{"formula": "orthorhombic diiodine pentoxide", "sg": "Fdd2", "xc": "hybrid DFT (HSE06)", "computed Eg [eV]": 3.8}
{"formula": "monoclinic Au5CsS4", "sg": "P2/m", "xc": "HSEsol", "computed Eg [eV]": 2.1}
{"formula": "baddeleyite-type titanium dioxide", "experiment": "TiO2 (anatase, I41/amd): band gap 3.2 eV (bulk)", "xc": "r2SCANh", "computed Eg [eV]": 3.6}
{"formula": "CsInBiSb", "sg": "Cmme", "xc": "hybrid DFT (HSE06)", "computed Eg [eV]": 0.7}
{"formula": "sulvanite copper niobium selenide", "sg": "P-43m", "experiment": "band gap 2.14 eV (powder, optical absorption)", "xc": "hybrid DFT (HSE06)", "computed Eg [eV]": 2.2}
{"formula": "orthorhombic U3BC3", "sg": "Cmcm", "xc": "DFT (r2SCAN)", "computed Eg [eV]": 0.0}
{"formula": "monoclinic Sn2NiCsO6", "sg": "C2/m", "xc": "DFT (r2SCAN)", "computed Eg [eV]": 0.5}
{"formula": "hexagonal Cu2La2I", "sg": "P6_3/mmc", "xc": "DFT (PBE)", "computed Eg [eV]": 0.0}
{"formula": "LiYSe2", "sg": "P3m1", "case": "start: r²SCAN", "xc": "GW (G₀W₀@r2SCAN)", "computed Eg [eV]": 3.7}
{"formula": "rhombohedral Nb4YN5", "sg": "R-3m", "xc": "hybrid DFT (HSE06)", "computed Eg [eV]": 0.0}
{"formula": "hexagonal Ir3EuB2", "sg": "P6/mmm", "xc": "DFT (r2SCAN)", "computed Eg [eV]": 0.0}
{"formula": "orthorhombic CuRbGe2S5", "sg": "P222_1", "xc": "hybrid DFT (HSE06)", "computed Eg [eV]": 2.6}